Calculations on Na₃Ba₃BiP₂ (space group #174) with PET-MAD-S 1.6+D3(BJ) (machine-learned potential) yield a V/N of 31 Å³/atom. With HSE06@PBE, we obtain for Lu2Si2O7 (space group Fd-3m) (-1% uniaxial strain along [110]) a calculated Eg^dir of 7.371 eV. Measurements on unstrained Lu2Si2O7 (C2/m) find an optical gap of 7.15 eV (10 K, exciton peak in synchrotron VUV luminescence excitation). With r²SCAN, we obtain for NaCrN₂ (space group #122) a calculated energy band gap of 0.0 eV. With LDA, we obtain for PdIn₂Si₂ (space group #164) a mass density of 6.585 g/cm3, a mean NN distance of 2.546 Å, a unit cell dimension a of 3.689 Å, a c of 8.390 Å and an average In-site bond length (7 nearest neighbors) of 2.861 Å. Calculations on ScInGa₂O₆ (space group #146) with PBEsol yield a low-frequency dielectric constant of 16. With PBE0, we obtain for cubic perovskite PbSnO3 (space group Pm-3m) a calculated energy band gap of 3.5 eV. Measurements on PbSnO3 (Fd-3m) find a band gap of 2.8 eV (powder, UV-vis diffuse reflectance). Calculations on HfZrN2 (space group P4/mmm) (+3% biaxial strain in the (001) plane) with MS2 yield a near-Fermi-level density of states (DOS, window half-width ≈ 0.2 eV) of 0.314 states/eV per atom, a Fermi velocity averaged over the Fermi surface of 10.15 10⁵ m/s, an energy relative to the unstrained structure of 38.96 meV per atom and an average in-plane stress (tensile positive) of 16.75 GPa. With PBE, we obtain for Pb₂BiTaO₆ (space group #38) (-2.25% (001) biaxial strain, out-of-plane dimension fixed) (remark: doubtful) a reciprocal of the direction-averaged inverse hole effective mass of 0.581 m₀. Calculations on Co₂PI (space group #187) (lattice fixed to that of Mn₂PI) with PBE+D2 yield a magnetic moment per atom of 0.3 Bohr magnetons per atom. Calculations on W₂SSeTe₂ (space group #156) with rev-vdW-DF2 yield a CBM effective mass of 0.49 m₀. Calculations on Lu₂ZnS₄ (space group #227) (lattice fixed to that of Lu₂CdS₄) with PBE yield a mean NN distance of 2.562 Å and an average Zn-site bond length (4 nearest neighbors) of 2.495 Å. Calculations on Hf2GeSn (space group R3m) with r²SCAN yield a wavenumber of the lowest-lying optical phonon at the Brillouin zone centre (negative if imaginary) of 95.83 1/cm.